Calculated properties

- rhombohedral dibismuth triselenide, 2D sheet, 1 layer: PBEsol+D3(BJ) ionization potential (IP) 6.0 eV
- OsSbSe in P21/c, (100)-oriented surface, 11.7 Å film: HSE06 ionization potential (IP) 5.1 eV
- S7Se3Sn5, 2D sheet: PBE (remark: doubtful) ionization potential (IP) 6.3 eV
- Al5GaSe6, sheet: MS2 (remark: doubtful) ionization potential (IP) 6.0 eV
- MgTe2Zn in Pmn21, (100)-oriented surface, 8.9 Å film: PBE ionization potential (IP) 5.6 eV
- hafnium titanate in P21/m, (010)-oriented surface, 5.5 Å film: PBEsol ionization potential (IP) 7.4 eV
- Mg3STe2 in P-3m1, (11-20) surface, 10.0 Å film: HSE06 ionization potential (IP) 5.1 eV
- MoS4W in C2/m, 2D sheet, 1 layer: PBE ionization potential (IP) 5.8 eV
- 1T-HfSe2 in P-3m1, sheet, 3 layers: PBE+D3(BJ) ionization potential (IP) 5.4 eV
- WMoSSe3 in Pmn21, sheet, 3 layers: LDA (remark: doubtful) ionization potential (IP) 4.8 eV
- beryllium telluride in F-43m, (110)-oriented surface, 17.8 Å film: PBE ionization potential (IP) 5.2 eV
- ThAgPO, (100) film, about 8 Å thick (on the ordered crystal's own axes), with Hf for the outermost Th: r2SCAN+SOC ionization potential (IP) 4.1 eV
- BiSb3Te6, sheet: PBE ionization potential (IP) 5.1 eV
- GaAlP2 in R3m, (11-20) surface, 7.8 Å film: PBE ionization potential (IP) 5.6 eV
- boron monoarsenide in Fmm2, 2D sheet, 2 layers: HSE06 (remark: doubtful: the cell's symmetry or starting geometry may have kept it from a lower structure) ionization potential (IP) 5.0 eV
- zinc-blende gallium monophosphide in F-43m, (110)-oriented surface, 11.7 Å film: HSE06@PBE ionization potential (IP) 5.8 eV [observed: ionisation energy = 6.01 eV ((110) face)]
- rubidium aluminate in Pna21, (010)-oriented surface, 8.0 Å film: PBE ionization potential (IP) 4.6 eV
- As2O6Pb in P-31m, (11-20)-oriented surface, 7.5 Å film: RPBE ionization potential (IP) 7.2 eV
- AlB2N3 in I-4m2, (100) surface, 5.4 Å film: WC ionization potential (IP) 5.7 eV
- periclase (magnesium monoxide), (001)-oriented surface, 6.3 Å film: PBEsol ionization potential (IP) 5.3 eV [observed: MgO (Fm-3m): ionisation energy = 6.7 eV (MIES)]
- O5Sn2Zn in Cmcm, (001)-oriented surface, 15.6 Å film: PBE ionization potential (IP) 6.5 eV
- S3SeZn4 in Cm, (010)-oriented surface, 7.7 Å film: PBE0@PBE ionization potential (IP) 7.2 eV
- SnBiSbTe4 in R3m, sheet, 2 layers: r2SCAN+rVV10 (remark: doubtful) ionization potential (IP) 5.0 eV
- BiSSbTe2, 2D sheet: PBE (remark: doubtful) ionization potential (IP) 4.0 eV